Computed values

Experimentally, Na2O4W (Fd-3m) has a formation enthalpy of -2.291 eV/atom. When cubic Na2O4W is calculated with LAK, the ΔHf is -2.4 eV/atom.

When Bi3ClO4 in C2/c is calculated with HSE06, the ΔHf is -1.2 eV/atom.

Measurements on HfRu (Pm-3m) find a formation enthalpy of -184 kJ/mol, or -0.951 eV per atom (by calorimetry). When B2 HfRu is calculated with OFR2, the ΔHf is -0.8 eV/atom.

When Pd2ZrSn in Fm-3m is calculated with B3LYP, the ΔHf is -0.8 eV/atom.

When Cl2NbS2 in C2/m is calculated with B3LYP (remark: it relaxed far from the starting structure), the ΔHf is -1.2 eV/atom.

When wurtzite-stannite Cu2MgS4Si is calculated with BEEF-vdW, the ΔHf is -0.7 eV/atom.

When alpha-O6SrTa2 is calculated with SCAN, the ΔHf is -3.3 eV/atom.

In the lab, FePt (P4/mmm) shows a formation enthalpy of -45.9 kJ/mol (give or take 0.02). When fct FePt is calculated with BEEF-vdW, the ΔHf is -0.2 eV/atom.